First-principles data

| formula | symmetry | case | method | remark | result | measured |
|---|---|---|---|---|---|---|
| NaAlSi₂O₆ | C2/c | at the lattice parameters of NaScSi₂O₆ | PBEsol | - | avg. NN distance rNN 1.768 Å; average distance from the Al site to its 6 nearest neighbors 2.017 Å | - |
| hexagonal close-packed zirconium | - | - | r2SCAN | - | cell volume per atom 23.5 Å³/atom | volume = 23.28 Å³/atom (diffraction) |
| vacancy-ordered double perovskite Cs2SnCl6 | Fm-3m | - | r2SCAN | - | bulk elastic modulus 12 GPa | - |
| Mg₈Se₂Te₃S₃ | Pm | - | PBE | - | density ρ 3.092 g/cm3; avg. NN distance rNN 2.569 Å; lattice parameter along the a axis 7.416 Å; lattice parameter b 4.300 Å; length of lattice vector c 14.24 Å; β (conventional cell) 100.5 deg | - |
| beta-SbO2 | C2/c | - | PBE+D3 | - | heat of formation -1.44 eV per atom | Sb2O4 (phase not stated): formation enthalpy = -908 kJ/mol (298 K) |
| In₂GaAlO₆ | R3 | - | PBE | - | elastic constant C13 85.61 GPa; elastic constant C33 230.8 GPa; elastic constant C44 67.80 GPa; Poisson's ratio (Voigt–Reuss–Hill average) 0.290; longitudinal sound speed in the polycrystalline material 6.494 km s⁻¹; speed of sound (shear waves, polycrystal) 3.530 km s⁻¹ | - |
| Al₂GaP₂As | P3m1 | +3% biaxial strain in (101̄0), no Poisson relaxation | PBE0@PBE | - | calculated minimum direct band gap 2.469 eV | - |
| Cs₂Pb₂Br₃I₃ | Pmmm | 2 GPa | PBEsol | - | maximum distance from Cs to its first-shell neighbors 4.326 Å; volumetric change -8.209 % | - |
| cadmium iodide | - | nanosheet | CHGNet 0.3.0 (machine-learned potential) | without LO-TO splitting | highest Γ-point phonon frequency 110 cm⁻¹ | - |
| MoSSe | P6̄m2 | - | GLLB-SC | - | effective mass of electrons 0.58 mₑ | - |
| Fe₁₃Mn₃ | P4/mmm | (001) plane strained biaxially by -0.75% | PBEsol | - | mean density of states in a window of roughly ±0.4 eV centred on EF 1.128 states/eV per atom; spin polarization near the Fermi level 42.19 %; highest spin moment of any atom 2.227 μB; strain energy per atom 1.255 meV per atom; avg. in-plane stress (+ = tension) -2.238 GPa | - |
| CsFeV₂O₇ | P2/c | - | r2SCAN | - | calculated lowest unoccupied minus highest occupied band energy on the Brillouin-zone sampling grid (can exceed the band gap, 0 if smaller than 0.1 eV) 1.43 eV | - |
| Ni3Sb | Pm-3m | - | CHGNet 0.3.0 (machine-learned potential) | - | lowest ω_opt(Γ) (< 0 if imaginary) 87.99 cm⁻¹ | - |
| Ge₂OF₂ | C2/m | - | r²SCAN+rVV10 | - | effective mass of electrons 1.31 mₑ | - |
| BN | - | sheet, +3% biaxial strain in its plane | LDA | - | lowest ω_opt(Γ) (< 0 if imaginary) 832.9 cm⁻¹ | - |
| Mg3Al | Pm-3m | - | PBE+U | - | bulk elastic modulus 44 GPa | - |